Simulation summary

Stillinger-Weber (force field) run on cubic ordered Cd0.25Zn0.75S (P-43m), on the lattice of CdZn3Se4 finished: shear modulus (Hill average) = 32.67 GPa, Young's modulus (Hill average) = 81.35 GPa, elastic constant C11 = 88.60 GPa, elastic constant C12 = 35.46 GPa, elastic constant C44 = 37.51 GPa
MACE-MPA-0 (machine-learned potential) run on tetragonal Sr5OSe4 (I4/mmm) finished: shear modulus (Hill average) = 29.74 GPa, Young's modulus (Hill average) = 73.57 GPa, elastic constant C11 = 82.10 GPa, elastic constant C12 = 32.79 GPa, elastic constant C13 = 20.16 GPa, elastic constant C33 = 109.8 GPa
PET-OMat-S (machine-learned potential) run on tetragonal ordered PbZr0.5Ti0.5O3 (P4mm) finished: shear modulus (Hill average) = 39.44 GPa, Young's modulus (Hill average) = 101.6 GPa, energy relative to the R3m structure = -13.00 meV/atom, Poisson's ratio (Hill average) = 0.288, longitudinal speed of sound in a polycrystal = 4.187 km/s, transverse speed of sound in a polycrystal = 2.284 km/s; vs expt.: PbZr0.5Ti0.5O3 (alloy): shear modulus = 30 GPa (ceramic, sample possibly porous)
GFN1-xTB (tight binding) run on rhombohedral Sn2Si3CGe4 (R3m) finished: shear modulus (Hill average) = 24.87 GPa, Young's modulus (Hill average) = 67.77 GPa, elastic constant C11 = 128.0 GPa, elastic constant C12 = 65.98 GPa, elastic constant C13 = 55.21 GPa, elastic constant C33 = 131.6 GPa
PET-MAD-S 1.6 (machine-learned potential) run on Al4Sb2AsP (P-42m) finished: shear modulus (Hill average) = 34.26 GPa, Young's modulus (Hill average) = 86.39 GPa, elastic constant C11 = 89.93 GPa, elastic constant C12 = 45.06 GPa, elastic constant C13 = 44.74 GPa, elastic constant C33 = 93.35 GPa
PET-MAD-S 1.6 (machine-learned potential) run on orthorhombic SnSrSe2 (Imma) finished: shear modulus (Hill average) = 28.48 GPa, Young's modulus (Hill average) = 71.21 GPa, highest zone-centre vibration of the computed cell = 167.9 cm⁻¹, energy relative to the R-3m order = -23.38 meV/atom, Poisson's ratio (Hill average) = 0.250, longitudinal speed of sound in a polycrystal = 4.066 km/s
r2SCAN run on GaSb (F-43m), on the lattice of InSb finished: shear modulus (Hill average) = 24.02 GPa, Young's modulus (Hill average) = 48.76 GPa, elastic constant C11 = 43.39 GPa, elastic constant C12 = 3.44 GPa, elastic constant C44 = 27.17 GPa, Poisson's ratio (Hill average) = 0.015; vs expt.: unstrained GaSb (phase not stated): shear modulus = 34.2 GPa (isotropic average); unstrained GaSb (sphalerite, F-43m): Young's modulus = 76 GPa, Poisson's ratio = 0.3
SevenNet-0 (machine-learned potential) run on cubic ordered Mg0.5Zn0.5Ga2N2F2 (F-43m) finished: shear modulus (Hill average) = 17.12 GPa, Young's modulus (Hill average) = 48.72 GPa, elastic constant C11 = 109.4 GPa, elastic constant C12 = 102.6 GPa, elastic constant C44 = 42.31 GPa, Poisson's ratio (Hill average) = 0.423
SevenNet-l3i5 (machine-learned potential) run on trigonal Fe2YLaO6 (P-3m1) (remark: not the ground state) finished: shear modulus (Hill average) = 48.04 GPa, Young's modulus (Hill average) = 129.9 GPa, elastic constant C11 = 187.7 GPa, elastic constant C12 = 114.2 GPa, elastic constant C13 = 128.7 GPa, elastic constant C33 = 205.4 GPa
PET-OMat-S (machine-learned potential) run on hexagonal HgAuNi6 (P-6m2) finished: shear modulus (Hill average) = 43.65 GPa, Young's modulus (Hill average) = 120.5 GPa, elastic constant C11 = 222.1 GPa, elastic constant C12 = 146.4 GPa, elastic constant C13 = 125.6 GPa, elastic constant C33 = 273.1 GPa
SevenNet-0 (machine-learned potential) run on tetragonal HfTiCN (I-4m2) finished: shear modulus (Hill average) = 141.1 GPa, Young's modulus (Hill average) = 359.9 GPa, elastic constant C11 = 551.0 GPa, elastic constant C12 = 143.1 GPa, elastic constant C13 = 117.3 GPa, elastic constant C33 = 547.3 GPa
SevenNet-0 (machine-learned potential) run on cubic perovskite rubidium magnesium trifluoride finished: shear modulus (Hill average) = 37.88 GPa, Young's modulus (Hill average) = 94.64 GPa, elastic constant C11 = 105.2 GPa, elastic constant C12 = 41.71 GPa, elastic constant C44 = 42.66 GPa, highest zone-centre vibration of the computed cell = 418.9 cm⁻¹
MACE-MPA-0+D3(BJ) (machine-learned potential) run on rhombohedral ordered In0.5Ga0.5AlS3 (R3) finished: shear modulus (Hill average) = 34.15 GPa, Young's modulus (Hill average) = 91.61 GPa, elastic constant C11 = 154.0 GPa, elastic constant C12 = 81.66 GPa, elastic constant C13 = 60.15 GPa, elastic constant C33 = 155.2 GPa
PBEsol run on AlN (aluminium nitride) finished: shear modulus (Hill average) = 120.2 GPa, Young's modulus (Hill average) = 301.0 GPa, elastic constant C11 = 380.8 GPa, elastic constant C12 = 136.1 GPa, elastic constant C13 = 107.0 GPa; vs expt.: shear modulus = 130 GPa (polycrystal, ultrasonic), Young's modulus = 308 GPa (298 K), C11 = 411 GPa (wurtzite, single crystal, Brillouin scattering), C12 = 149 GPa (wurtzite, 298 K), C13 = 99 GPa
PET-OMAD-S (machine-learned potential) run on InGa4Sb3As2 (R3m) finished: shear modulus (Hill average) = 25.60 GPa, Young's modulus (Hill average) = 65.73 GPa, elastic constant C11 = 85.85 GPa, elastic constant C12 = 32.70 GPa, elastic constant C13 = 28.93 GPa, elastic constant C33 = 104.2 GPa
PET-MAD-S 1.6+D3(BJ) (machine-learned potential) run on trigonal Sn3S5Se (P3m1) finished: shear modulus (Hill average) = 22.35 GPa, Young's modulus (Hill average) = 56.42 GPa, elastic constant C11 = 126.0 GPa, elastic constant C12 = 43.38 GPa, elastic constant C13 = 13.14 GPa, elastic constant C33 = 37.77 GPa
GFN1-xTB (tight binding) run on rhombohedral ordered Sn0.5Ge0.2Si0.3 (R3m) finished: shear modulus (Hill average) = 20.16 GPa, Young's modulus (Hill average) = 54.39 GPa, elastic constant C11 = 85.20 GPa, elastic constant C12 = 44.21 GPa, elastic constant C13 = 44.89 GPa, elastic constant C33 = 103.2 GPa
PBE run on trigonal ordered Hg0.25Cd0.75S0.75Se0.25 (P3m1) finished: shear modulus (Hill average) = 15.90 GPa, Young's modulus (Hill average) = 43.15 GPa, elastic constant C11 = 72.85 GPa, elastic constant C12 = 42.78 GPa, elastic constant C13 = 35.01 GPa, elastic constant C33 = 82.40 GPa
r2SCAN run on cubic perovskite lead(II) zirconate finished: shear modulus (Hill average) = 85.16 GPa, Young's modulus (Hill average) = 219.0 GPa, elastic constant C11 = 323.8 GPa, elastic constant C12 = 94.02 GPa, elastic constant C44 = 69.59 GPa; vs expt.: C11 = 212 GPa (cubic perovskite, single crystal, paraelectric phase, 151 K above Tc, slightly clamped, Brillouin light scattering), C44 = 62.6 GPa (cubic perovskite, single crystal, paraelectric phase, close to the antiferroelectric transition temperature, Brillouin light scattering)
PBE+D3(BJ) run on rhombohedral Cd2PCl (R3m) finished: shear modulus (Hill average) = 7.89 GPa, Young's modulus (Hill average) = 21.94 GPa, elastic constant C11 = 65.10 GPa, elastic constant C12 = 47.44 GPa, elastic constant C13 = 15.97 GPa, elastic constant C33 = 38.63 GPa
PET-OMat-S (machine-learned potential) run on cubic Mn4N (tetramanganese nitride) (Pm-3m) finished: shear modulus (Hill average) = 121.7 GPa, Young's modulus (Hill average) = 301.7 GPa, elastic constant C11 = 395.6 GPa, elastic constant C12 = 92.10 GPa, elastic constant C44 = 104.9 GPa, Poisson's ratio (Hill average) = 0.240
MACE-MPA-0 (machine-learned potential) run on rhombohedral Ga2InScO6 (R3) finished: shear modulus (Hill average) = 72.65 GPa, Young's modulus (Hill average) = 191.6 GPa, elastic constant C11 = 295.3 GPa, elastic constant C12 = 144.6 GPa, elastic constant C13 = 109.4 GPa, elastic constant C33 = 273.1 GPa
PET-OMat-S (machine-learned potential) run on orthorhombic ordered PbS0.5Se0.25Te0.25 (Cmmm) finished: shear modulus (Hill average) = 22.49 GPa, Young's modulus (Hill average) = 58.17 GPa, Poisson's ratio (Hill average) = 0.293, longitudinal speed of sound in a polycrystal = 3.180 km/s, transverse speed of sound in a polycrystal = 1.720 km/s, elastic Debye temperature = 183.9 K
PBE run on KYS2 (R-3m) finished: shear modulus (Hill average) = 27.84 GPa, Young's modulus (Hill average) = 68.74 GPa, elastic constant C11 = 90.66 GPa, elastic constant C12 = 24.35 GPa, elastic constant C13 = 22.32 GPa